First-principles data

When trigonal Cd4 Hg2 S1 Te5 (#156) is calculated with M08-HX, the calculated energy band gap is 2.47 eV.

We ran PET-MAD-S 1.6 (machine-learned potential) on TiTaWAl (Pmmm) and found that its incompressibility is 173 GPa.

When sanmartinite (ZnWO4) (+1% uniaxial strain along [010]) is calculated with hybrid DFT (HSE06), the calculated energy band gap is 4.51 eV.

We ran PET-MAD-S 1.6 (machine-learned potential) on zinc-blende AlN (at 3 GPa) and found that its average volume per atom is 10.3 Å^3/atom. Measurements on AlN (P63mc) at ambient pressure find a volume of 10.43 Å³/atom (diffraction).

We ran r2SCAN+D3(BJ) on triclinic Hf2 S3 Se3 Ti1 (#1) (at 3 GPa) and found that its unit-cell edge length a is 6.185 Å, its lattice constant b is 6.193 Å, its cell length c is 6.748 Å, its crystal density is 6.418 g/cm3, its mean nearest-neighbour distance is 2.490 Å and its d_min(Se–first shell) is 2.551 Å.

When hcp Co (#194) (+1.5% shear strain between [1-100] and [0001]) is calculated with PET-OMat-S (machine-learned potential), the E_strained − E_unstrained is 0.608 meV atom⁻¹ and the shearing stress is 1.206 GPa.

When tetragonal VNi2 intermetallic (#139) is calculated with PET-OMat-S (machine-learned potential), the average volume per atom is 11.6 Å^3/atom. Experimentally, VNi2 (Immm) has a volume of 11.57 Å³/atom (diffraction).

We ran MS2 on hexagonal Zr3RhCu2Al3 intermetallic (#189) and found that its calculated energy band gap is 0.00 eV.

We ran DFT (r2SCAN) on tetragonal Al2 As7 B3 Ga2 (#119) and found that its lowest optical phonon frequency at Γ (imaginary shown as negative) is 58.80 cm⁻¹, its isotropic average of the lattice thermal conductivity tensor at 300 K is 39.38 W/(m·K), its κ_L (⊥ c, 300 K) is 47.73 W/(m·K) and its isotropic average of the lattice thermal conductivity tensor at 300 K in the absence of isotopic disorder is 40.75 W/(m·K).

We ran DFT (r2SCAN) on Ni2AgCuIn2 (P3m1) (-3% biaxial strain in the (11-20) plane) (remark: without LO-TO splitting) and found that its highest phonon wavenumber at q = 0 (without LO–TO splitting) is 236 cm⁻¹.

When SiC (P3m1) (+3% biaxial strain in the (11-20) plane) is calculated with hybrid DFT (HSE06), the calculated direct gap E_g,dir is 3.641 eV, the E_strained − E_unstrained is 32.47 meV atom⁻¹ and the ⟨σ_∥⟩ (tension positive) is 16.10 GPa. In the lab, unstrained SiC (3C, F-43m) shows a smallest direct gap of 6.0 eV (298 K).

We ran rVV10 on CdI2-type NiO2 (remark: doubtful: it relaxed to a cell whose proportions differ from the given one's by over 8%) and found that its lowest optical phonon frequency at Γ (imaginary shown as negative) is 472.2 cm⁻¹.

We ran MACE-MPA-0 (machine-learned potential) on hexagonal InPd intermetallic (#194) (on the lattice of InCu) and found that its lowest optical phonon frequency at Γ (imaginary shown as negative) is 96.44 cm⁻¹.

We ran MS-PBEl on orthorhombic Mg3Ta2NbPt6 intermetallic (#65) and found that its formation energy per atom is -0.80 eV atom⁻¹.

When monoclinic zinc hafnium oxide (Zn2HfO4) (#12) is calculated with DD-RSH-CAM, the calculated energy band gap is 6.18 eV.

When Mg4HgS2Se3 (R3m) is calculated with AM05, the formation energy per atom is -1.07 eV atom⁻¹.